| formula | symmetry | system | experimental value | theory | remark | result |
|---|---|---|---|---|---|---|
| Fr2RbH3 | I4/mmm | - | - | SG4 | - | B0 9 GPa |
| ordered Zr1.5Ti0.5Pd | Amm2 | - | - | DFT (PBEsol) | - | V/N 18.5 Å3/atom |
| Ca2SnBi | P4/mmm | - | - | PBEsol+D3 | - | DOS within ~0.4 eV of EF 0.454 states/eV per atom |
| CsKRb2Te2 | P-3m1 | - | - | revPBE0+SOC | - | calculated lowest direct bandgap 3.118 eV |
| PtAgC4N4 | Cmcm | on the lattice of NiAgC4N4 | - | HSE06+D3(BJ) | - | calculated bandgap energy 0.00 eV |
| KRhF6 | R-3 | 20 GPa | - | WC | - | DOS within ~0.2 eV of EF 0.625 states/eV per atom; spin polarisation of the electronic states near the Fermi level -99.06 %; largest local spin magnetic moment μ_spin 1.139 Bohr magnetons |
| lanthanum diselenide | Immm | - | - | r2SCAN meta-GGA | - | V/N 29.8 Å3/atom |
| 1T-hafnium(IV) sulfide | P-3m1 | - | highest zone-centre phonon = 340.2 cm⁻¹ (1T, 300 K, Raman scattering) | HSE06+D3 | without LO-TO splitting | top zone-centre optical mode 336 cm^-1 |